DFT results

Compound; Space group; System; Theory; Remark; Result; lab value
BaRh3B2; P6/mmm; +2% equibiaxial strain in (0001); DFT (PBEsol); -; "electronic density of states near the Fermi level (within about 0.2 eV) 0.286 states/eV per atom; strain energy 13.09 meV/atom; mean biaxial stress (tension positive) 7.479 GPa"; -
VCrPt4; Pmmm; +3% [010] uniaxial strain; SevenNet-l3i5 (machine-learned potential); -; volume per atom 14.6 Å³/atom; -
HgScAu2Si2; P-6m2; -; PET-OMAD-S (machine-learned potential); -; compression modulus 102 GPa; -
ZnGa4P4S; R3m; -; vdW-DF2; -; volume per atom 22.2 Å³/atom; -
Lu2Sc3AgSe8; R3m; -; DFT (PBEsol); -; calculated minimum vertical band gap 1.180 eV; -
Mg2Ge2As3P; C2; -; DFT (PBEsol); -; "aggregate compressional wave velocity V_P 4.909 km/s; polycrystalline transverse sound velocity 2.582 km/s; Debye temperature from elastic constants 298.5 K"; -
Ni2CuAl; P4/mmm; -; HSE06 hybrid DFT; -; ΔH_f -0.39 eV/atom; Ni2CuAl (alloy, Pm-3m): formation enthalpy = -155.6 kJ/mol (high-temperature direct reaction calorimetry)
In6GaAs3Sb4; Cm; -; r2SCAN meta-GGA; -; frequency of the lowest Γ-point optical mode (negative values denote imaginary frequencies) 35.79 cm⁻¹; -
InAl2N3; P3m1; uniaxial strain ∥ [0001]: +2%, transverse dimensions constant; WC; -; "strain energy 5.367 meV/atom; σ_uniaxial (tensile > 0) 7.310 GPa"; -
LiFeCl4; I-4; -; PET-OMat-S (machine-learned potential); "doubtful: it relaxed to a cell whose proportions differ from the given one's by over 8%; without LO-TO splitting"; highest-frequency Γ mode without LO–TO splitting 356 cm⁻¹; -
RhNi2Zn3; P4/mmm; -; DFT (PBEsol); -; volume per atom 12.0 Å³/atom; -
MoRuIrO6; P3m1; +1% biaxial strain in the (0001) plane, other dimensions held; mBEEF; -; "electronic density of states near the Fermi level (within about 0.2 eV) 0.244 states/eV per atom; spin polarization near E_F 8.14 %; highest spin magnetic moment among all atomic sites 1.799 μB; strain energy 3.542 meV/atom; mean biaxial stress (tension positive) 6.540 GPa"; -
Cu2ZrS3; C2/m; -; DFT (PBEsol); -; "VRH shear modulus G 23.94 GPa; E_Hill 63.52 GPa; VRH Poisson's ratio 0.326; aggregate compressional wave velocity V_P 4.389 km/s; polycrystalline transverse sound velocity 2.228 km/s; Debye temperature from elastic constants 283.4 K"; -
TaNi2; P6/mmm; -; MACE-MPA-0 (machine-learned potential); -; ΔH_f -0.21 eV/atom; -
Zr2CN; I41/amd; -; HISS; -; volume per atom 12.3 Å³/atom; -
Ag4AuSn; C2; -2.4% [001] uniaxial strain; r2SCAN meta-GGA; doubtful; strain energy 2.488 meV/atom; -
Cs3Li3As2; R-3m; -; r2SCAN meta-GGA; -; m_e* 0.23 mₑ; -
Zn4InGaO7; P63/mmc; +1.2% equibiaxial strain in (0001); r2SCAN meta-GGA; -; "frequency of the lowest Γ-point optical mode (negative values denote imaginary frequencies) 26.20 cm⁻¹; ε_∞ (isotropic average) 4.179; orientationally averaged refractive index in the long-wavelength limit 2.044"; -
NiAu4In; P4/mmm; -; DFT (PBEsol); without LO-TO splitting; highest-frequency Γ mode without LO–TO splitting 200 cm⁻¹; -
BaSr2CaSe4; P2/m; -3% uniaxial strain along [100], other dimensions held; r2SCAN meta-GGA; -; frequency of the lowest Γ-point optical mode (negative values denote imaginary frequencies) 63.15 cm⁻¹; -
Cr4In; I4/m; -; HSE06 hybrid DFT; -; "elastic modulus C33 429.8 GPa; elastic modulus C44 132.2 GPa; VRH Poisson's ratio 0.254; aggregate compressional wave velocity V_P 6.704 km/s; polycrystalline transverse sound velocity 3.849 km/s; Debye temperature from elastic constants 542.7 K"; -
Ca2LaTaSe6; R-3; -; optB86b-vdW; doubtful: it includes the strain energy of another functional's geometry; ΔH_f -1.45 eV/atom; -
CdZnTe2; Pmm2; (001)-plane biaxial strain: +2%, cell clamped out of plane; bond-order (force field); -; "strain energy 7.390 meV/atom; mean biaxial stress (tension positive) 1.855 GPa"; -
Cd4S3Te; P-4m2; -; Stillinger-Weber (force field); -; "elastic modulus C44 38.06 GPa; VRH Poisson's ratio 0.254; aggregate compressional wave velocity V_P 4.375 km/s; polycrystalline transverse sound velocity 2.511 km/s; Debye temperature from elastic constants 277.2 K"; -
Sc2FeCuCo4C2; I4/mmm; -; r2SCAN meta-GGA; doubtful: the cells may be in different spin or electronic states, so their differences needn't come from the stated change; volume per atom 11.0 Å³/atom; -
TaV2CN2; Cm; -; HSE06 hybrid DFT; -; electronic density of states near the Fermi level (within about 0.2 eV) 0.527 states/eV per atom; -
SnCuP; P-62m; -; PET-OMAD-S (machine-learned potential); -; frequency of the lowest Γ-point optical mode (negative values denote imaginary frequencies) -58.02 cm⁻¹; -
BaSrCrTaO6; F-43m; P = 8 GPa; r2SCAN meta-GGA; not the ground state; highest spin magnetic moment among all atomic sites 2.477 μB; -
Cu3Al5; Fmm2; -; DFT-LDA; -; electronic density of states near the Fermi level (within about 0.2 eV) 0.324 states/eV per atom; -
In2TiF6; C2/m; +1.5% shear strain between [001] and [010]; PET-MAD-S 1.6 (machine-learned potential); -; "strain energy 0.056 meV/atom; tangential stress 0.026 GPa"; -
awaruite (Ni3Fe); -; uniaxial strain ∥ [110]: -3%, transverse dimensions constant; PBEsol+SOC; -; net magnetic moment μ 1.16 μB/atom; unstrained Ni3Fe (Pm-3m): saturation moment per atom = 1.183 μB (magnetic induction)
Mg2SiO4; Cmc21; at 5 GPa; r2SCAN+D3(BJ); -; calculated VBM–CBM gap 6.15 eV; Mg2SiO4 (forsterite, Pnma) at ambient pressure: band gap = 8.8 eV (298 K, approximate value)